First-principles data

[GGA-PBEsol] tetragonal Mo3V2 (No. 123): density = 9.076 g/cm³, mean distance to the nearest neighbour = 2.640 Å, lattice constant a = 3.057 Å, lattice constant c = 15.27 Å, mean distance from the V site to its 8 nearest neighbours = 2.639 Å
[HSEsol] tetragonal SrNiSn3 (No. 107): theoretical band gap = 0.00 eV; vs experiment: band gap = 0 eV (a metal, no gap)
[LDA (VWN)] Ti2Ge (I4/mcm): density of states within about 0.2 eV of the Fermi level = 0.560 states/eV per atom
[HSE] cubic Co4P6N12O (No. 217) (remark: not the ground state): theoretical band gap = 3.95 eV
[r2SCAN-L] monoclinic SnTiSSe3 (No. 6): theoretical band gap = 0.00 eV
[HSE] tetragonal SrAu2Al2 (No. 129): formation energy = -0.64 eV/atom
[r²SCAN] monoclinic Na2Cr2O7 (No. 12): volume = 14.6 Å³/atom; vs experiment: Na2Cr2O7 (P-1): volume = 14.97 Å³/atom (diffraction)
[SOGGA11] HfTa2W8 (C2/m) (remark: doubtful: it includes the strain energy of another functional's geometry): formation energy = -0.03 eV/atom
[r²SCAN] Ti4RuRh (P4/mmm): reflectance at 589 nm = 59.69 %, refractive index at 589 nm = 4.270, extinction coefficient at 589 nm = 3.821, refractive index at 193 nm = 1.005, extinction coefficient at 193 nm = 2.596
[OFR2] tetragonal CrCoFe6 (No. 139) (remark: doubtful): net magnetic moment = 1.68 μB/atom
[GGA-PBEsol] MnCu4Al5 (P4/mmm): net magnetic moment = 0.10 μB/atom
[HSE] orthorhombic Cs2ZnClI3 (No. 71), in the unit cell of Cs2CdClI3: mean distance to the nearest neighbour = 3.057 Å, mean distance from the Zn site to its 6 nearest neighbours = 2.821 Å
[GGA-PBEsol] hexagonal Fe5Si (No. 189): lattice constant a = 4.223 Å, lattice constant c = 3.966 Å, density = 8.329 g/cm³, mean distance to the nearest neighbour = 2.429 Å, shortest distance from Si to its first shell of neighbours = 2.428 Å, longest distance from Si to its first shell of neighbours = 2.438 Å
[rVV10] triclinic C12H12N2Te2 (No. 2), under 2 GPa (remark: without LO-TO splitting): highest zone-center phonon frequency = 3148 cm-1
[PBEsol+SOC] orthorhombic Be8HfNb3 (No. 69): density of states within about 0.4 eV of the Fermi level = 0.417 states/eV per atom
[HSE06+D3] trigonal HgInTeI (No. 156), biaxial ε∥ = -1.6%, (0001) plane: strain normal to the (0001) plane = 1.366 %
[BEEF-vdW] trigonal Ba6NiAg (No. 163): volume = 52.5 Å³/atom
[r²SCAN] trigonal Pt2Ni3Pb4 (No. 156), -2.25% biaxial strain parallel to (0001), zero out-of-plane strain: density of states within about 0.2 eV of the Fermi level = 0.476 states/eV per atom, mean in-plane stress, positive in tension = -6.649 GPa
[MACE-MPA-0 (machine-learned potential)] trigonal ordered Rb0.5Na2.5As (No. 156): elastic constant C44 = 8.84 GPa, Poisson's ratio (Hill average) = 0.227, longitudinal speed of sound in a polycrystal = 3.338 km/s, transverse speed of sound in a polycrystal = 1.985 km/s, elastic Debye temperature = 211.8 K
[GGA-PBEsol] hexagonal TaCuSi (No. 194): elastic constant C33 = 244.1 GPa, elastic constant C44 = 130.3 GPa, Poisson's ratio (Hill average) = 0.288, longitudinal speed of sound in a polycrystal = 5.581 km/s, transverse speed of sound in a polycrystal = 3.045 km/s, elastic Debye temperature = 420.0 K
[HSE] rhombohedral ScVB2O6 (No. 148): formation energy = -2.93 eV/atom
[GGA-PBEsol] monoclinic CoPdB2 (No. 14): theoretical band gap = 0.00 eV
[GGA-PBEsol] monoclinic RbCdInI4Br2 (No. 5), biaxial ε∥ = -1.5%, (001) plane: volume = 40.8 Å³/atom
[r2SCAN+D3(BJ)] Ba2SOCl2 (C2) (remark: doubtful): hole mass (harmonic mean over directions) = 2.863 m_e